{"formula": "Ag₂Be₁₇S₁₈", "sg": "P4̄m2", "xc": "DFT-HSE06", "computed smallest direct gap [eV]": 2.35, "density [g/cc]": 2.92, "formation energy with respect to competing phases [meV/atom]": 35}
{"formula": "Sn3GeS4", "sg": "R3", "xc": "r2SCANh", "computed VBM–CBM gap [eV]": 2.37, "experiment": "Ge0.25Sn0.75S (Pnma): band gap = 1.27 eV (nanostructure, diffuse reflectance)"}